DFT-LDA gives In2PAs [P-4m2, no. 115] (remark: doubtful: the gap is so narrow that the bands may be crossed or inverted) a calculated VBM–CBM gap of 0.08 eV.

DFT (PBE) gives HfZrSi2O8 [Cmm2] (on the lattice of HfZrTi2O8) (remark: doubtful) a conduction-band effective mass of 0.69 m_0.

MACE-MPA-0 (machine-learned potential) gives Zr3Ta3Al2C4 [P3m1] a B0 of 192 GPa.

r2SCAN meta-GGA gives SiGe7 [Cm, no. 8] (at a pressure of 1 GPa) an a-axis length of 14.76 Å, a b of 3.954 Å, a cell length c of 6.848 Å, a ρ of 5.034 g/cc, a mean distance to the closest neighbouring atom of 2.417 Å and a minimum distance from Ge to its nearest neighbors of 2.397 Å.

HSE06@PBE predicts that SrHfSe3 [P4mm, no. 99] has a calculated minimum vertical band gap of 1.892 eV.

r2SCAN meta-GGA predicts that NbTa3Si4 [Pmmm, no. 47] has a near-Fermi-level density of states (DOS, window half-width ≈ 0.2 eV) of 0.370 states/eV per atom.

MACE-MPA-0 (machine-learned potential) gives NiAs2 [Fm-3m, no. 225] (uniaxial strain ε = +1.5% along [110]) a strain energy per atom of 0.552 meV atom⁻¹ and a uniaxial stress (tension positive) of 0.691 GPa.

DFT (PBEsol) predicts that Ge6O [P-31c, no. 163] has a near-Fermi-level density of states (DOS, window half-width ≈ 0.4 eV) of 0.418 states/eV per atom.

r2SCAN meta-GGA predicts that a two-dimensional (2D) nanosheet of SnMgO2 (strained -2% along both in-plane axes) (remark: doubtful) has a maximum first-shell O–neighbour separation r_max of 2.759 Å.

DFT (PBEsol) gives SiO2 [Ima2, no. 46] (-3.6% (001) biaxial strain) a strain energy per atom of 15.25 meV atom⁻¹ and an avg. in-plane stress (+ = tension) of -3.275 GPa.

r2SCAN meta-GGA gives TmAg2In [Fm-3m, no. 225] a near-Fermi-level density of states (DOS, window half-width ≈ 0.2 eV) of 2.335 states/eV per atom, a mean Fermi velocity ⟨vF⟩ of 1.441 10⁵ m/s, a spin polarization around the Fermi energy of -83.31 % and a largest on-site spin moment of 1.548 Bohr magnetons.

PBE0@PBE gives a two-dimensional (2D) nanosheet of WMoSe4 (strained +3% along both in-plane axes) a calculated minimum vertical band gap of 2.313 eV.

PET-OMat-S (machine-learned potential) gives HfZrSe4 [I-4m2, no. 119] an atomic volume of 27.1 Å3/atom.

PET-OMat-S+D3(BJ) (machine-learned potential) gives SnSiC2 [P63mc, no. 186] an isotropic shear modulus μ (Hill approximation) of 122.2 GPa, a polycrystalline Young's modulus (Hill) of 293.5 GPa, an elastic constant C11 of 332.2 GPa, an elastic constant C12 of 87.99 GPa, an elastic constant C13 of 57.24 GPa and an elastic constant C33 of 401.5 GPa.

HSE06 hybrid DFT predicts that Ca2H2ClBr [P4mm, no. 99] (-3% biaxial strain parallel to (001), zero out-of-plane strain) has a calculated minimum vertical band gap of 5.094 eV.

SevenNet-0 (machine-learned potential) gives Cu2SeSO8 [Amm2, no. 38] an atomic volume of 12.1 Å3/atom.

MACE-MPA-0 (machine-learned potential) gives NaLiFe4O6 [P-3m1] (remark: without LO-TO splitting) a maximum zone-center phonon frequency (no LO-TO splitting) of 494 cm^-1.

DFT (PBEsol) predicts that Pb2CoZnO4 [P4/mmm, no. 123] has a magnetization M of 0.25 μB per atom.

DFT (PBEsol) predicts that NbP [Fm-3m, no. 225] has a transverse sound velocity vt of the polycrystalline aggregate of 3.688 km/s and a Debye temperature from elastic constants of 488.3 K.

DFT (PBEsol) predicts that PbHgS2 [P3m1, no. 156] has a formation enthalpy of -0.22 eV atom⁻¹.

MACE-MPA-0 (machine-learned potential) predicts that As2O5 [Fdd2] (-1.2% biaxial strain in the (100) plane) has an atomic volume of 16.6 Å3/atom. In the lab, unstrained As2O5 (P212121) shows a volume of 12.07 Å³/atom (diffraction).

PET-OMat-S (machine-learned potential) predicts that GaAlSb2 [Ima2, no. 46] has a formation enthalpy of -0.14 eV atom⁻¹.

DFT (PBEsol) gives Co2Ni2TiGe [P3m1, no. 156] (at a pressure of 5 GPa) an atomic volume of 11.1 Å3/atom.

revPBE predicts that ScInN2 [P-4m2] has a conduction-band effective mass of 0.27 m_0.

r2SCAN meta-GGA predicts that Ge3HfSn2S9 [Cmmm, no. 65] has a ρ of 4.055 g/cc, a mean distance to the closest neighbouring atom of 2.498 Å, an a-axis length of 6.947 Å, a b of 22.60 Å, a cell length c of 4.812 Å and a first-shell ⟨d⟩ at the Ge site of 3.163 Å.

DFT (PBEsol) predicts that CrTiCN [Cm, no. 8] (under +3.6% shear between [001] and [010]) has a calculated VBM–CBM gap of 0.00 eV.

r2SCAN meta-GGA predicts that Fe5Cu3 [I4/mmm, no. 139] has a magnetization M of 1.74 μB per atom.

MACE-MPA-0 (machine-learned potential) gives InGaN2 [R-3m, no. 166] an atomic volume of 11.3 Å3/atom.

HSE06@PBE predicts that Li2GeO3 [Cmc21] (-0.5% biaxial strain in the (010) plane) has a calculated minimum vertical band gap of 5.427 eV. As measured, unstrained Li2GeO3 (Cmc21) has an optical gap of 6.0 eV.

DFT (PBE) gives hexagonal CdS a calculated minimum vertical band gap of 1.106 eV. As measured, it has a band gap of 2.44 eV (hexagonal (wurtzite), powder, UV-Vis diffuse reflectance).

r2SCAN meta-GGA predicts that Sb2POI [P4/nmm, no. 129] (remark: doubtful) has a near-Fermi-level density of states (DOS, window half-width ≈ 0.2 eV) of 0.070 states/eV per atom.

SevenNet-l3i5 (machine-learned potential) gives Pb2ZrTaO6 [P4/mmm, no. 123] (-1.5% (001) biaxial strain) an atomic volume of 14.0 Å3/atom.